Simulation summary

Q: What does HSEsol give for Heusler Ni₂NbSn?
A: The mean atomic volume is 14.0 A^3/atom.
In the lab, Ni2NbSn (Fm-3m) shows a volume of 14.74 Å³/atom (diffraction).

Q: What does vdW-DF2 give for KOH (potassium hydroxide) (P2₁/c)?
A: The mean atomic volume is 14.9 A^3/atom.
When KOH (P21/c) is measured, the volume is 14.04 Å³/atom (diffraction).

Q: What does LDA give for cubic potassium niobium oxide?
A: The mean atomic volume is 12.4 A^3/atom.
In experiments on KNbO3 (P4mm), the volume is 12.98 Å³/atom (diffraction).

Q: What does r2SCAN+rVV10 give for KAg₂SbS₄ (I4̄2m)?
A: The mean atomic volume is 24.6 A^3/atom.
As measured, it has a volume of 25.01 Å³/atom (diffraction).

Task: estimate the r2SCANh result for α-potassium nitrate.
Answer: mean atomic volume 15.5 A^3/atom
As measured, it has a volume of 15.96 Å³/atom (298 K, diffraction).

Q: What does rev-vdW-DF2 give for demicheleite-(Cl) (bismuth sulfide chloride)?
A: The mean atomic volume is 25.8 A^3/atom.
Experimentally, BiSCl (Pnma) has a volume of 25.79 Å³/atom (diffraction).

Q: What does r2SCAN+rVV10 give for cubic perovskite thallium manganese chloride (Pm3̄m)?
A: The mean atomic volume is 24.5 A^3/atom.

Task: estimate the HSEsol result for YAuGe (P63mc).
Answer: mean atomic volume 20.2 A^3/atom
Measurements on it find a volume of 20.52 Å³/atom (diffraction).

Q: What does revPBE+D3 give for rhombohedral BiFeO3 (R3c)?
A: The mean atomic volume is 12.4 A^3/atom.
Experimentally, BiFeO3 (R3c) has a volume of 12.48 Å³/atom (diffraction).

Q: What does B3LYP give for NbSe3 (P21/m) (remark: it relaxed far from the starting structure)?
A: The mean atomic volume is 33.0 A^3/atom.
When it is measured, the volume is 21.39 Å³/atom (diffraction).

Task: estimate the HSEsol result for CuSO₄·5H₂O (P1̄).
Answer: mean atomic volume 8.4 A^3/atom
In the lab, CuSO4·5H2O (P-1) shows a volume of 8.54 Å³/atom (100 K, diffraction).

Q: What does HSEsol give for BaMn₂P₂ (I4/mmm)?
A: The mean atomic volume is 21.3 A^3/atom.
As measured, it has a volume of 21.29 Å³/atom (diffraction).

Q: What does r2SCAN+D3 give for Mn5Si3-type Y₅Si₃?
A: The mean atomic volume is 24.4 A^3/atom.

Task: estimate the HSE06 result for K₃GdF₆ (P2₁/c).
Answer: mean atomic volume 19.5 A^3/atom

Task: estimate the r2SCAN+D4 result for Tl₂Te (dithallium telluride) (C2/c).
Answer: mean atomic volume 33.9 A^3/atom
Measurements on it find a volume of 32.68 Å³/atom (293 K, diffraction).

Task: estimate the HSE06+D3 result for PrLuSe₃ (Cmcm).
Answer: mean atomic volume 25.2 A^3/atom
Experimentally, it has a volume of 25.67 Å³/atom (193 K, diffraction).